Within r²SCAN, CoCuGa2 (No. 31) is found to have an electronic density of states near the Fermi level (within about 0.2 eV) of 0.463 states/eV per atom.
In experiments on Al0.75Ga0.25N (alloy, wurtzite, P63mc), the band gap is 5.25 eV (film, 300 K, deep-UV photoluminescence). Al3GaN4 (No. 6) (ordering with Pm symmetry, 38% of pairs unlike) was studied in PBE, where its theoretical VBM–CBM gap equals 3.59 eV.
Within PBE, BaF2HfO2 (No. 160) (remark: doubtful) is found to have a nearest-neighbor distance averaged over all atoms of 2.217 Å, a length of lattice vector c of 20.56 Å and a mean radius of the first coordination shell around the hafnium site of 1.961 Å.
In experiments on BaTiO3 (P4mm), the highest zone-centre phonon is 520 cm⁻¹ (tetragonal perovskite, powder, 300 K, Raman spectroscopy). tetragonal perovskite barium titanate was studied in revPBE+U (remark: without LO-TO splitting), where its ω_max(Γ) equals 558 cm⁻¹.
La2MnO6Ti (No. 225) was studied in WC, where its electronic density of states near the Fermi level (within about 0.2 eV) equals 0.283 states/eV per atom, its spin polarisation in the vicinity of the Fermi level equals -93.81 % and its maximum spin magnetic moment on a single atom equals 1.269 Bohr magnetons.
Measurements on unstrained Lu (P63/mmc) find a volume of 29.69 Å³/atom (diffraction). Within PBEsol, hcp lutetium (+2% (0001) biaxial strain) is found to have a V/N of 28.4 Å³/atom.
Within HSE06, GeO6Ti2 (No. 21) (in the Ti2SnO6 lattice) is found to have a theoretical minimum direct band gap of 4.686 eV.
Within HSE06, AsO6PbSb (No. 149) (+2.4% biaxial strain parallel to (0001), zero out-of-plane strain) is found to have a theoretical VBM–CBM gap of 2.84 eV.
Within PBE, HfTaCN (P3m1) (P3m1 order with 62% unlike pairs) is found to have a theoretical VBM–CBM gap of 0.00 eV.
Experiment gives BiCl3 (Pna21) a density of 4.75 g/cm³ (printed as specific gravity). BiCl3 (P-3) was studied in PBE+D3(BJ), where its ρ equals 3.897 g cm⁻³, its nearest-neighbor distance averaged over all atoms equals 2.732 Å, its lattice parameter a equals 6.942 Å, its length of lattice vector c equals 19.32 Å and its average of the 2 shortest interatomic distances from the Cl site equals 2.738 Å.
Within PBE0@PBE, GaIn7Se4Te4 (No. 6) (+1% [100] uniaxial strain) (remark: doubtful: a single step from semilocal orbitals may not be sound here) is found to have a theoretical minimum direct band gap of 1.120 eV.
Br3Sb3Si4 (No. 11) (in the Ge4Sb3Br3 lattice) was studied in LDA, where its theoretical VBM–CBM gap equals 0.00 eV.
Within PBE, InN3Sc2 (No. 164) (-1% [0001] uniaxial strain) (remark: doubtful) is found to have a harmonic mean of the directional hole effective masses of 0.407 m_0.
Experimentally, SnSe (Pnma) has a bulk modulus of 31 GPa (isothermal). Within rev-vdW-DF2, α-tin selenide (No. 62) is found to have an incompressibility of 30 GPa.
Within PBE, Al2FeLa3O9 (No. 123) is found to have an electronic density of states near the Fermi level (within about 0.4 eV) of 0.194 states/eV per atom and a spin polarisation in the vicinity of the Fermi level of -57.93 %.
CN2Ti2V (No. 12) (Immm-type ordering) was studied in GFN1-xTB (tight binding), where its V/N equals 8.7 Å³/atom.
CoNi2Si6 (Immm) was studied in PBE, where its V/N equals 13.2 Å³/atom.
CdLiO2 (No. 166) was studied in SevenNet-l3i5 (machine-learned potential), where its incompressibility equals 74 GPa.
Experiment gives MgGeO3 (R-3) a longitudinal speed of sound of 7.97 km/s (ilmenite structure, polycrystal) and a transverse speed of sound of 4.21 km/s (ilmenite structure, polycrystal). magnesium metagermanate ilmenite was studied in PET-MAD-S 1.6+D3(BJ) (machine-learned potential), where its c44 equals 92.44 GPa, its Poisson's ratio from the Hill-averaged bulk and shear moduli equals 0.256, its speed of sound (longitudinal, polycrystalline) equals 8.127 km/s, its polycrystalline shear wave velocity equals 4.656 km/s and its Debye temperature (elastic) equals 724.2 K.
Mo3S4Se4W (No. 8) (+4.5% [001] uniaxial strain) was studied in PBE+D3(BJ), where its harmonic mean of the directional hole effective masses equals 0.716 m_0, its E(ε) − E(0) equals 20.84 meV per atom and its σ (uniaxial, tension positive) equals 7.721 GPa.
Within HSE06, HfNiSi (F-43m) (-2.25% biaxial strain in the (001) plane, other dimensions held) is found to have a theoretical VBM–CBM gap of 0.85 eV.
Within PBEsol, GeSi (No. 166) (+3% [11-20] uniaxial strain) is found to have a lowest optical-branch frequency at the BZ center (negative for an imaginary mode) of 78.00 cm⁻¹.
Within MACE-MPA-0+D3(BJ) (machine-learned potential), Sn2SiGeO8 (I-4) is found to have an enthalpy of formation of -2.06 eV atom⁻¹.
Within PW91, Pb3S2Se (No. 139) is found to have a harmonic mean of the directional hole effective masses of 0.137 m_0.
AsF4Na (No. 166) was studied in rev-vdW-DF2 (remark: doubtful: it includes the strain energy of another functional's geometry), where its enthalpy of formation equals -2.24 eV atom⁻¹.
Co6Ge3MgSi3 (No. 187) (at 3 GPa) was studied in PBE, where its V/N equals 12.4 Å³/atom.
CoGa3 (No. 136) (-1.5% axial strain along [001] at fixed cross-section) was studied in PBEsol, where its E(ε) − E(0) equals 2.091 meV per atom and its σ (uniaxial, tension positive) equals -2.500 GPa.
Within rigid-ion Morse (force field), TiSiO4 (titanium orthosilicate) (No. 65) (+1.5% (010) biaxial strain) (remark: without LO-TO splitting) is found to have an ω_max(Γ) of 931 cm⁻¹.
Within GLLB-SC, Sb4Se3Te3 (No. 6) is found to have a harmonic mean of the directional hole effective masses of 0.616 m_0.
FLi2MnO2 (No. 9) (+1% (001) biaxial strain) was studied in CHGNet 0.3.0 (machine-learned potential), where its E(ε) − E(0) equals 0.752 meV per atom and its direction-averaged in-plane stress σip (positive for tension) equals 1.287 GPa.
Within PBE, GeN8Si3Sn2 (No. 6) (-1% (010) biaxial strain) is found to have an electron band mass of 0.32 m_0.
In experiments on Fe0.5Ni0.5 (alloy, Fm-3m), the ordered moment is 2.6 μB (for Fe, neutron diffraction and magnetometry). Within PBEsol, L10 NiFe (P4/mmm) is found to have an electronic density of states near the Fermi level (within about 0.2 eV) of 0.636 states/eV per atom, an avg. Fermi velocity vF of 4.565 10⁵ m/s, a spin polarisation in the vicinity of the Fermi level of -31.76 % and a maximum spin magnetic moment on a single atom of 2.534 Bohr magnetons.